Sb2Te3 [C2/m] was studied in PET-OMat-S+D3(BJ) (machine-learned potential), where its volume equals 31 Å³/atom. As measured, Sb2Te3 (R-3m) has a volume of 31.24 Å³/atom (diffraction).